Simulation summary

Within DFT-PBEsol, orthorhombic La2NiLiGe4 (lanthanum nickel lithium germanide) in No. 38 is found to have a density of states within about 0.2 eV of the Fermi energy of 0.347 states/eV per atom. Within rMS-RPBEl, orthorhombic Sc-Pt compound Sc3Pt in No. 63 is found to have a density of states within about 0.2 eV of the Fermi energy of 1.343 states/eV per atom. B2 CuPd in No. 221 was studied in SCAN (remark: doubtful: the average over energy may be far from the value at the Fermi level itself, and can even change the other way), where its density of states within about 0.2 eV of the Fermi energy equals 0.930 states/eV per atom. Within optB86b-vdW+SOC, L12 Fe3Ge (parallel (FM) spin order) is found to have a density of states within about 0.2 eV of the Fermi energy of 0.776 states/eV per atom, a largest on-site spin moment of 2.092 Bohr magnetons and a maximum absolute local orbital moment of 0.059 Bohr magnetons. As measured, Fe3Ge (Pm-3m) has an ordered moment of 2.2 μB (for Fe, by magnetisation measurements). Mg4RhPd2Ag in R-3m was studied in vdW-DF3-opt1, where its density of states within about 0.2 eV of the Fermi energy equals 0.416 states/eV per atom. Within DFT-PBEsol, tetragonal Hf-Fe-Ir compound Hf3FeIr2 in No. 123 ((001) in-plane biaxial strain of +2.4%) (remark: doubtful) is found to have a density of states within about 0.2 eV of the Fermi energy of 0.600 states/eV per atom. Within DFT-HSE06, CoNi4Al5 in P3m1 (-1.2% biaxial strain in the (0001) plane) is found to have a density of states within about 0.2 eV of the Fermi energy of 0.314 states/eV per atom, a degree of spin polarisation around E_F of -17.57 % and a largest on-site spin moment of 1.806 Bohr magnetons. trigonal Pt-Ag-Cu-Al compound PtAgCuAl5 in No. 156 was studied in WC, where its density of states within about 0.2 eV of the Fermi energy equals 0.265 states/eV per atom. CoNi2Si2 in I4/mmm was studied in DFT-r2SCAN, where its density of states within about 0.2 eV of the Fermi energy equals 0.422 states/eV per atom, its degree of spin polarisation around E_F equals -7.35 % and its largest on-site spin moment equals 1.950 Bohr magnetons. tetragonal ScPd6Sb (scandium palladium antimonide) in No. 123 ((100) in-plane biaxial strain of +2.4%) was studied in v2-sregTM, where its density of states within about 0.2 eV of the Fermi energy equals 0.370 states/eV per atom. Within TM, trigonal SSe3VW in No. 156 is found to have a density of states within about 0.2 eV of the Fermi energy of 0.536 states/eV per atom. Within DFT-HSE06, Co6PtNi in C2/m (+2.4% uniaxial strain along [100], other dimensions held) is found to have a density of states within about 0.2 eV of the Fermi energy of 0.382 states/eV per atom, a degree of spin polarisation around E_F of -46.77 % and a largest on-site spin moment of 2.099 Bohr magnetons.